In₂GaAlAs₄ (#160) was studied in PET-OMAD-S+D3(BJ) (machine-learned potential), where its mean atomic volume equals 24.7 Å³/atom.
hexagonal LiO (P63/mmc) was studied in PBEsol+D3(BJ), where its mean atomic volume equals 8.0 Å³/atom. Experiment gives it a volume of 8.47 Å³/atom (diffraction).
Within GFN1-xTB (tight binding), Ti3C2N (Immm) is found to have a mean atomic volume of 9.6 Å³/atom.
Co3Pt2PdNi2 (Pmmm) was studied in MACE-MPA-0 (machine-learned potential), where its mean atomic volume equals 12.9 Å³/atom.
Within MACE-MPA-0 (machine-learned potential), Hf2Al2C3 (C2/m) is found to have a mean atomic volume of 12.7 Å³/atom.
wurtzite CdTe (P63mc) was studied in r2SCAN, where its mean atomic volume equals 35.3 Å³/atom. In the lab, CdTe (F-43m) shows a volume of 34.01 Å³/atom (diffraction).
Within PBEsol, CsYS2 (P63/mmc) is found to have a mean atomic volume of 27.9 Å³/atom.
C6H2B2Cl2O4 (P-1) was studied in LDA, where its mean atomic volume equals 11.8 Å³/atom. In the lab, it shows a volume of 13.04 Å³/atom (100 K, diffraction).